Simulation summary

Within MACE-MPA-0 (machine-learned potential), In₃PAsSb (P3m1) is found to have a volume of 30.6 Å³/atom.
ZrCe₂O₆ (P3̄m1) ((0001) plane strained biaxially by +0.8%) was studied in DFT (PBE), where its volume equals 12.9 Å³/atom.
Measurements on NaNbO3 (Pbcm) find a volume of 11.92 Å³/atom (diffraction). Within r2SCAN meta-GGA, T1-phase sodium niobate is found to have a volume of 11.8 Å³/atom.
L12 Ni₃Pt (at 4 GPa) was studied in PET-OMat-S (machine-learned potential), where its volume equals 11.9 Å³/atom.
Within DFT (PBEsol), ordered SrZr₀.₅Ti₀.₅O₃ (P4/mcc) is found to have a volume of 12.8 Å³/atom.
ordered Mg₀.₂Zn₀.₈O (I4̄) was studied in MACE-MPA-0 (machine-learned potential), where its volume equals 12.4 Å³/atom.
Within DFT-LDA, Mg4SSe3 (P-6m2) is found to have a volume of 23.4 Å³/atom.
Within DFT (PBE), PtCoOSe (R3m) (+3% uniaxial strain along [11-20]) is found to have a volume of 14.4 Å³/atom.
NiPdGeSi (Pmn21) was studied in DFT (PBEsol), where its volume equals 13.9 Å³/atom.
FeCu (P6̄m2) was studied in EAM (force field), where its volume equals 11.9 Å³/atom.
NiPd₂CoGe₄ (Pm) ((001) plane strained biaxially by +1%) was studied in DFT (PBEsol), where its volume equals 14.5 Å³/atom.
scandium oxychloride (P4/nmm) was studied in DFT (PBE) (remark: doubtful), where its volume equals 18.1 Å³/atom.
Si₃As₄ (P31c) ((0001) plane strained biaxially by -2.4%) was studied in DFT (PBEsol), where its volume equals 21.9 Å³/atom.
Within DFT (PBEsol), HfTaCN (R3m) is found to have a volume of 11.2 Å³/atom.
Experimentally, unstrained Ag2Te (P21/c) has a volume of 22.58 Å³/atom (295 K, diffraction). Within PET-OMat-S (machine-learned potential), beta-silver telluride (P2₁/c) ((001) plane strained biaxially by +1.5%) is found to have a volume of 23.8 Å³/atom.
Cd₆S₃SeTe₂ (P3m1) ((0001) plane strained biaxially by +1.5%) was studied in DFT (PBE), where its volume equals 30.4 Å³/atom.
ordered ZnS₀.₇₅Se₀.₂₅ (P3m1) was studied in PET-OMAD-S (machine-learned potential), where its volume equals 20.0 Å³/atom.
In the lab, unstrained SiO2 (C2221) shows a volume of 15.08 Å³/atom (diffraction). orthorhombic tridymite (SiO2) (C2221) (+2% biaxial strain in the (001) plane) was studied in RPBE, where its volume equals 16.8 Å³/atom.
Within optB88-vdW, WMo2ReS8 (Pmm2) (-0.75% uniaxial strain along [001]) is found to have a volume of 18.3 Å³/atom.
MgZn2O3 (Cmc21) (+1% biaxial strain in the (010) plane) was studied in rigid-ion Morse (force field), where its volume equals 11.9 Å³/atom.
Within DFT (PBEsol), Sn₂CuCo₅ (Pmm2) is found to have a volume of 12.6 Å³/atom.
Within DFT (PBE), NiPtFe₂ (Cmmm) ([001] axis strained uniaxially by -3%) is found to have a volume of 12.6 Å³/atom.
Experimentally, unstrained Ni2B (I4/mcm) has a volume of 8.82 Å³/atom (diffraction). Within PET-OMAD-S (machine-learned potential), dinickel boride (I4/mcm) ((100) plane strained biaxially by -1%) is found to have a volume of 8.4 Å³/atom.
InPdAu₂ (P3m1) was studied in SevenNet-l3i5 (machine-learned potential), where its volume equals 18.7 Å³/atom.
In experiments on CuGaI4 (I-4), the volume is 35.91 Å³/atom (diffraction). Within PET-OMat-S+D3(BJ) (machine-learned potential), CuGaI4 (P2/m) is found to have a volume of 30.2 Å³/atom.
B2 cobalt aluminide (Pm3̄m) was studied in LAK, where its volume equals 11.5 Å³/atom.
AlGa₅P₅As (Cm) ((001) plane strained biaxially by -0.5%) was studied in DFT-LDA, where its volume equals 20.1 Å³/atom.
CdAg₂SiSe₄ (Ama2) was studied in MACE-MPA-0 (machine-learned potential), where its volume equals 26.6 Å³/atom.
TiHfScCuO₆ (R3) was studied in r2SCAN meta-GGA, where its volume equals 11.4 Å³/atom.
Within SevenNet-0 (machine-learned potential), ordered Pt₂Ge₁.₅Si₁.₅ (Pm) is found to have a volume of 17.3 Å³/atom.
In the lab, unstrained Cs2TiF6 (P-3m1) shows a volume of 18.59 Å³/atom (295 K, diffraction). cesium hexafluorotitanate (P3̄m1) ([11̄00] axis strained uniaxially by +2.4%) was studied in PET-OMat-S+D3(BJ) (machine-learned potential), where its volume equals 19.0 Å³/atom.
Experiment gives Rh (Fm-3m) a volume of 13.75 Å³/atom (diffraction). Within DFT (PBEsol), hcp rhodium is found to have a volume of 13.7 Å³/atom.